| Crystal | Symmetry | Case | Method | Remark | Result | expt. |
|---|---|---|---|---|---|---|
| MgZn3S2Se2 | No. 156 | - | r2SCAN meta-GGA | - | cell length a 3.952 angstrom; length of lattice vector c 25.93 angstrom | - |
| Nb3Mo intermetallic | No. 225 | neutral Mo monovacancy, 32-atom supercell | optB86b-vdW | - | density of states N(E) averaged over approximately EF ± 0.4 eV 1.148 states/eV per atom | - |
| In4Ga3As6Sb | No. 160 | neutral Sb antisite on the In site (site 4 of 4), 42-atom supercell | DFT-LDA | doubtful | cell spin magnetic moment 0.227 Bohr magnetons; maximum local spin moment 0.068 Bohr magnetons | - |
| BaCaZn intermetallic | No. 129 | (101) face, 11.1 Å thin film | HSEsol | doubtful: it includes the strain energy of another functional's geometry | surface formation energy 0.6 J/m^2 | - |
| AgAlS2 (silver aluminum sulfide) | No. 156 | Pb incorporated on the Al sublattice, site fraction 1/9 | r2SCAN meta-GGA | - | substitution energy 3.3 eV | - |
| Mg3Zn4S2Se5 | No. 160 | neutral Zn monovacancy (site 1 of 4), 42-atom supercell | r2SCAN meta-GGA | doubtful: the moment doesn't fit the electron count, so bands are partly filled on this k-mesh | cell spin magnetic moment 1.75 Bohr magnetons; maximum local spin moment 0.304 Bohr magnetons | - |
| ZrTiTe3 (zirconium titanium telluride) | No. 11 | (010) face, 7.6 Å thin film | DFT (PBEsol) | - | surface formation energy 0.8 J/m^2 | - |
| Ti3InS6 (titanium indium sulfide) | No. 148 | (11-20) face, 8.7 Å thin film | HSE06 hybrid DFT | - | calculated band-gap energy 0.0 eV | - |
| cubic perovskite CsCdBr3 | Pm-3m | - | DFT (PBEsol) | - | calculated band-gap energy 0.7 eV | CsCdBr3 (P63/mmc): optical gap 4.1 eV (experimental value quoted from earlier work) |
| Au3Cu5Sn8 intermetallic | No. 164 | neutral Au antisite on the Sn site (site 4 of 4), 48-atom supercell | r2SCAN meta-GGA | - | avg. 1NN radial relaxation around the defect (+ outward, − inward) -0.006 angstrom; maximum host-atom displacement 0.086 angstrom | - |
| Mg2ZrO4 (magnesium zirconium oxide) | No. 227 | neutral O monovacancy, 28-atom supercell, elemental reference states | r2SCAN meta-GGA | - | ΔEf 7.0 eV | - |
| V2ZnN (vanadium zinc nitride) | No. 194 | (10-10) face, 7.4 Å thin film | BEEF-vdW | doubtful: it includes the strain energy of another functional's geometry | surface formation energy 2.4 J/m^2 | - |